Computed values

| Crystal | Symmetry | System | measured | Functional | Remark | Result |
|---|---|---|---|---|---|---|
| Fe2Co3Ni3 | P-4m2 | - | - | PBEsol | - | near-Fermi-level density of states (DOS, window half-width ≈ 0.4 eV) 0.870 states/eV per atom; spin polarization near the Fermi level -56.96 %; maximum atom-resolved spin moment 2.773 Bohr magnetons |
| WN (tungsten mononitride) | P6_3/mmc | - | WN (P-6m2): volume = 10.23 Å³/atom (diffraction) | PBE | - | cell volume per atom 10.2 Å³/atom |
| Ba2TeSe | P4/nmm | 2 + 2 superlattice | - | LDA | - | hole eff. mass (directional harmonic avg.) 0.376 m₀ |
| MoSSe | - | 2D sheet | - | rev-vdW-DF2 | - | calculated smallest valence-to-conduction band gap at the same k-point 1.631 eV |
| ScSbSe2Te | - | 2D sheet, two layers, turned 180°, Te over Se | - | PBE+D3(BJ) | doubtful: the smearing may have much effect on the result | ionization potential (IP) 3.94 eV |
| Cs2AgBi | Cmcm | - | - | MS2 | doubtful: it includes the strain energy of another functional's geometry | formation energy per atom -0.30 eV per atom |
| CuPt-ordered InGaSb2 | R3m | - | Ga0.5In0.5Sb (alloy, F-43m): band gap = 0.34 eV | PBE | - | calculated band gap Eg 0.00 eV |
| HfSe2 (hafnium diselenide) | - | 2D sheet | - | PBE+D3(BJ) | - | lattice parameter a 3.730 Å; average nearest-neighbor distance ⟨dNN⟩ 2.672 Å; thickness d from the bottommost to the topmost atom 3.164 Å |
| Mn3Sn | P6_3/mmc | - | volume = 15.77 Å³/atom (diffraction) | PBE | - | cell volume per atom 13.9 Å³/atom |
| NbTe4 (niobium tetratelluride) | P4/mcc | - | - | PET-OMat-S (machine-learned potential) | - | formation energy per atom -0.33 eV per atom |
| Fe4Co2AgAu | Pmmm | 1 + 1 superlattice | - | PBEsol | - | near-Fermi-level density of states (DOS, window half-width ≈ 0.4 eV) 0.850 states/eV per atom; spin polarization near the Fermi level -54.82 %; maximum atom-resolved spin moment 2.672 Bohr magnetons |
| GaSe (gallium selenide) | - | 2D sheet, two layers, turned 180°, Se over a hollow | - | HSE06 | - | electron affinity 3.46 eV |
| CrPCl | - | 2D sheet | - | HSE06 | - | maximum atom-resolved spin moment 2.888 Bohr magnetons |
| KSnSb | P6_3mc | - | volume = 35.89 Å³/atom (diffraction) | TPSS | - | cell volume per atom 37.5 Å³/atom |
| Bi2Te2Se | - | 2D sheet, two layers, parallel, Te over Te | - | PET-MAD-S 1.6+D3(BJ) (machine-learned potential) | - | binding energy per unit area between the two layers 0.184 J m⁻² |
| FePtNi2 | P2/m | - | - | SevenNet-0 (machine-learned potential) | - | formation energy per atom -0.04 eV per atom |
| ZrWC | P3m1 | - | - | PBEsol | - | near-Fermi-level density of states (DOS, window half-width ≈ 0.4 eV) 0.581 states/eV per atom |
| Ge2SbBiSe5 | - | 2D sheet, two layers, parallel, Se over Se | - | RPBE | doubtful | ionization potential (IP) 4.91 eV |
| ZrTi2VSi2Ge2 | Pmmm | 2 + 2 superlattice | - | r2SCAN+rVV10 | - | near-Fermi-level density of states (DOS, window half-width ≈ 0.4 eV) 0.551 states/eV per atom |
| WS2 (tungsten disulfide) | - | 2D sheet, two layers, parallel, S over W | - | PBE+D3(BJ) | - | calculated smallest valence-to-conduction band gap at the same k-point 1.845 eV |
| calcite-type ScBO3 | R-3c | - | volume = 9.93 Å³/atom (diffraction) | MACE-MPA-0 (machine-learned potential) | - | cell volume per atom 10.3 Å³/atom |
| SnGeC2 | P6_3mc | - | - | PBE | - | electron band mass 0.15 m₀ |
| AsSI (arsenic sulfoiodide) | Pnma | - | - | GLLB-SC | - | electron band mass 0.29 m₀ |
| Bi2Te3 (bismuth telluride) | - | 2D sheet, two layers, parallel, Te over a deeper Te | - | rSCAN | - | calculated smallest valence-to-conduction band gap at the same k-point 0.756 eV |
| Nb2Mo3W3 | R-3m | 1 + 1 superlattice | - | PET-OMat-S (machine-learned potential) | - | formation energy per atom -0.06 eV per atom |
| CoNiCu | P3m1 | - | - | WC | - | near-Fermi-level density of states (DOS, window half-width ≈ 0.4 eV) 1.006 states/eV per atom; spin polarization near the Fermi level -64.68 %; maximum atom-resolved spin moment 1.648 Bohr magnetons |
| FeI2 (iron(II) iodide) | - | 2D sheet, two layers, parallel, I over I | - | rev-vdW-DF2 | - | workfunction 5.14 eV |
| ZrSnSe4 | C2/m | - | - | r2SCAN+rVV10 | doubtful: it includes the strain energy of another functional's geometry | formation energy per atom -0.95 eV per atom |
| Ta2WCo | Fm-3m | - | - | revTPSS | - | near-Fermi-level density of states (DOS, window half-width ≈ 0.4 eV) 0.602 states/eV per atom; spin polarization near the Fermi level 36.26 %; maximum atom-resolved spin moment 1.167 Bohr magnetons |
| BaSrMn2O6 | P-6m2 | 1 + 1 superlattice | - | PBE+U | - | total magnetic moment per atom 0.60 μ_B/atom |
| GeBiSbSe4 | - | sheet, two layers, turned 180°, Se over Bi | - | LDA | doubtful | workfunction 4.90 eV |
| ScGaAl2O6 | Cm | 2 + 2 superlattice | - | PBEsol | - | formation energy per atom -2.88 eV per atom |